Calculations on orthorhombic Gd3Pd3Cd2Sn (space group Amm2, no. 38) with r2SCAN yield a density of states N(E) averaged over approximately E_F ± 0.4 eV of 0.583 states/eV per atom, an electron spin polarization in an energy window around E_F of 6.54 % and a largest local magnetic moment (spin contribution) of 6.899 μB. With PBEsol+DMFT, we obtain for orthorhombic TiW3N4 (space group Imm2, no. 44) a max. long-lived d moment (PM state) of 0.045 μB and a largest instantaneous d-electron local moment of 1.448 μB. Calculations on tetragonal ScPt2Si2 (space group P4/nmm, no. 129) with vdW-DF2 yield a density of states N(E) averaged over approximately E_F ± 0.4 eV of 0.482 states/eV per atom. With r2SCAN+SOC, we obtain for Nb substituting for Ti in TiIrGe (space group P-62c) (1 in 12) a density of states N(E) averaged over approximately E_F ± 0.4 eV of 0.365 states/eV per atom. With r2SCAN, we obtain for a lutetium-for-yttrium substitution in hexagonal Y2CuAs2 (space group P6_3/mmc, no. 194) (1 in 12) a density of states N(E) averaged over approximately E_F ± 0.4 eV of 0.300 states/eV per atom. With SCAN, we obtain for the orthorhombic beryllium silicon nitride(100) surface (12.4 Å film) an ionization energy of 5.97 eV. With r2SCAN, we obtain for triclinic TiAlBr2Cl4 (space group P-1, no. 2) a formation enthalpy of -1.61 eV per atom. With vdW-DF2, we obtain for a selenium-for-sulfur substitution (site 2 of 8) in trigonal TiMo2VS8 (space group P3m1, no. 156) (1 in 24) a density of states N(E) averaged over approximately E_F ± 0.4 eV of 0.280 states/eV per atom, an electron spin polarization in an energy window around E_F of -18.96 %, a net spin magnetisation per cell of 2.798 μB and a largest local magnetic moment (spin contribution) of 0.940 μB. With PBEsol, we obtain for a cadmium-for-indium substitution in rhombohedral InSnBr3 (space group R3c, no. 161) (1 in 6) a theoretical largest eigenvalue gap in the neighborhood of the Fermi level of 1.192 eV and a theoretical highest occupied to lowest unoccupied eigenvalue gap of 0.000 eV. With PBEsol, we obtain for orthorhombic YNiGe3 (space group Cmmm, no. 65) a theoretical bandgap energy of 0.00 eV. Experimentally, it has a band gap of 0 eV (a metal, no gap). Calculations on an isolated sheet of In3Ga3SSe5 with PBEsol yield an ionization energy of 5.86 eV. With optB88-vdW, we obtain for a cadmium-for-indium substitution in hexagonal Pd2InGa (space group P6_3/mmc, no. 194) (1 in 8) (remark: doubtful: it includes the strain energy of another functional's geometry) a ΔE_sub of 0.33 eV. With r2SCAN, we obtain for the (100) surface of Ti5Zn2Al (space group I4/mmm) (7.9 Å film) a theoretical bandgap energy of 0.00 eV. Calculations on a neutral copper vacancy defect in orthorhombic RbCu2Br3 (space group Cmcm, no. 63) (24-atom cell) with r2SCAN yield a net spin magnetisation per cell of 1 μB and a largest local magnetic moment (spin contribution) of 0.146 μB. Calculations on the (110) surface of Nb3IrPt2 (space group P4/mmm) (7.9 Å film) with PBEsol yield a density of states N(E) averaged over approximately E_F ± 0.2 eV of 1.096 states/eV per atom. With PET-OMat-S (machine-learned potential), we obtain for orthorhombic BaVNiAsP (space group C222_1, no. 20) a formation enthalpy of -0.79 eV per atom. Calculations on tetragonal Ag8Sn (space group I4/mmm, no. 139) with r2SCAN (remark: doubtful) yield a density of states N(E) averaged over approximately E_F ± 0.2 eV of 0.220 states/eV per atom. With PBEsol, we obtain for a neutral Au-on-Rh antisite (11-fold site) in Ti3Rh4Au (space group R-3m) (32-atom cell, from the pure elements) a formation energy of 1.24 eV. With rVV10, we obtain for an isolated sheet of monoclinic Sr2SnI6 (space group C2/m, no. 12) (2 layers) an ionization energy of 6.22 eV. With HSE06, we obtain for a lead-for-aluminum substitution in rhombohedral BaMgPdAl (space group R3m, no. 160) (1 in 8) a density of states N(E) averaged over approximately E_F ± 0.4 eV of 0.557 states/eV per atom. With HSE06, we obtain for the rhombohedral LiTl2TiCl6(10-10) surface (space group R-3, no. 148) (6.0 Å film) a largest local magnetic moment (spin contribution) of 0.870 μB. Calculations on the tetragonal Sc3Pd2Zn(110) surface (space group P4/mmm, no. 123) (7.0 Å film) with PBEsol yield an electron work function of 3.69 eV. Calculations on an antimony-for-yttrium substitution in fergusonite yttrium niobate (space group C2/c, no. 15) (1 in 4) with HSE06 yield a unit cell dimension a of 6.995 Å, a cell length b of 11.01 Å, a cell parameter along the c axis of 5.026 Å, an average bond length at the dopant site (8 nearest neighbors) of 2.441 Å and a lattice volume change on a per-atom basis of 1.002 %. With r2SCAN+SOC, we obtain for the orthorhombic Pd3CuZn(001) surface (space group Cmcm, no. 63) (8.1 Å film) a density of states N(E) averaged over approximately E_F ± 0.2 eV of 0.395 states/eV per atom.